Simulation summary

cubic NiNaF3 (#221), fixed NiHgF3 cell by WC → largest on-site spin moment 1.713 μ_B; vs observed: unstrained NiNaF3 (orthorhombic, Pnma): ordered moment = 2 μB (for Ni, 4.2 K)
monoclinic Co2WMoO8 (#3) by HSE03 → largest on-site spin moment 2.712 μ_B
λ-MnO2 by r²SCAN → largest on-site spin moment 2.960 μ_B; vs observed: MnO2 (P42/mnm): ordered moment = 2.34 μB (for Mn)
monoclinic H2CoSeO5 (#15), (001) biaxial strain, ε = -3% by GGA-PBE → largest on-site spin moment 2.593 μ_B, E(ε) − E(0) 8.527 meV per atom, average in-plane stress (tensile positive) -3.914 GPa
hexagonal BaVSe3 (P63/mmc), +2% biaxial strain in the (0001) plane by GGA-PBEsol (remark: doubtful: the k-mesh, or the interpolation on it, may be too coarse) → largest on-site spin moment 1.011 μ_B
cubic Cs2MoLiF6 (#225) by HSE06 → largest on-site spin moment 1.780 μ_B
monoclinic AuFeZr2F11 (#12) by r²SCAN → largest on-site spin moment 3.730 μ_B
CaMnAsBi (I4/mmm), +4.5% biaxial strain in the (001) plane by LDA → largest on-site spin moment 4.048 μ_B
rhombohedral Li2NbOsO6 (#146), -2.4% (0001) biaxial strain, out-of-plane dimension fixed by r²SCAN → largest on-site spin moment 2.074 μ_B
rhombohedral GaFeO3 (#155) by optB88-vdW (remark: not the ground state) → largest on-site spin moment 4.066 μ_B; vs observed: GaFeO3 (Pna21): ordered moment = 3.9 μB (for Fe, Fe1 site)
tetragonal AgInV2O6 (#123), under 16 GPa by GGA-PBE (remark: doubtful) → largest on-site spin moment 0.046 μ_B
cubic Ba2CaOsO6 (#225) by HSEsol → largest on-site spin moment 1.482 μ_B